Computed values

## BiSb3Te6 in Cm, no. 8
HSE06+D3(BJ) results
theoretical bandgap energy: 0.47 eV
experiment: BiSb3Te6 (alloy, R-3m): band gap = 0.17 eV (FTIR absorption edge)